beta′-arsenic telluride, start: r²SCAN
functional: G₀W₀@r²SCAN
lowest direct r2SCAN+G0W0 bandgap: 0.61 eV
offset of the smallest direct gap above the band gap in G0W0 starting from r2SCAN: 0.03 eV
measured: As2Te3 (C2/m): band gap = 0.43 eV

monoclinic CsDy5S8 in C2/m, start: r²SCAN
functional: G₀W₀@r²SCAN
remark: 4f levels left out
lowest direct r2SCAN+G0W0 bandgap: 3.83 eV
offset of the smallest direct gap above the band gap in G0W0 starting from r2SCAN: 0.13 eV

GaGeO3 in P-31m, start: r²SCAN
functional: G₀W₀@r²SCAN
lowest direct r2SCAN+G0W0 bandgap: 4.83 eV
offset of the smallest direct gap above the band gap in G0W0 starting from r2SCAN: 0.07 eV

tetragonal AgAlGeSe4 in I-4, start: r²SCAN
functional: G₀W₀@r²SCAN
lowest direct r2SCAN+G0W0 bandgap: 2.78 eV
offset of the smallest direct gap above the band gap in G0W0 starting from r2SCAN: 0.16 eV